Within GGA-PBEsol, a (010) slab of ordered Sc0.5Al0.5N [No. 8] (10.2 Å thick film) is found to have a calculated band gap of 2.0 eV.

Lu2O3S3Y2 [No. 6] was studied in GGA-PBEsol, where its mean distance from Y to its nearest neighbour equals 2.238 Å and its mean distance from Lu to its nearest neighbour equals 2.229 Å.

A (11-20) slab of AlAsGaN [No. 156] (5.3 Å thick film) was studied in PET-OMat-S (machine-learned potential), where its surface energy equals 0.3 J/m².

A neutral H interstitial in HfTiN2 [P4/mmm] (32-atom cell, from the pure elements) was studied in PET-MAD-S 1.6 (machine-learned potential), where its formation energy equals 1.6 eV.

Within GGA-PBEsol, a (11-20) slab of Al2Ge2Y [No. 164] (4.2 Å thick film) is found to have a calculated band gap of 0.0 eV.

A (001) slab of baddeleyite-type NOTa (10.2 Å thick film) was studied in rSCAN, where its calculated band gap equals 2.1 eV. Experiment gives bulk NOTa (P21/c) a band gap of 2.4 eV (powder, diffuse reflectance).

SSe2 [No. 5] was studied in PBE+D3(BJ), where its electron effective mass equals 0.19 electron masses.

Within GGA-PBE, a (0001) slab of beta-silicon nitride (7.3 Å thick film) is found to have a surface energy of 2.7 J/m². When Si3N4 (phase not stated) is measured, the mean surface energy is 1.8 J/m² (clean powder).

Al2Ga2N3P [No. 42] was studied in HSE06@PBE, where its calculated band gap equals 2.0 eV.

A neutral Au-on-Cl antisite defect in ordered AuCl0.5Br0.5 [No. 109] (-2.4% biaxial (001) strain, 32-atom supercell, elemental reference states) was studied in PET-OMat-S (machine-learned potential), where its formation energy equals 2.0 eV.

Within GGA-PBEsol, ordered AlP0.2As0.8 [No. 160] is found to have a lowest optical phonon at the zone centre (negative if imaginary) of 51.34 cm⁻¹.

Cd3HgZnTe5 [Cm] was studied in PBE+D3(BJ), where its hole mass (harmonic mean over directions) equals 0.115 m_e.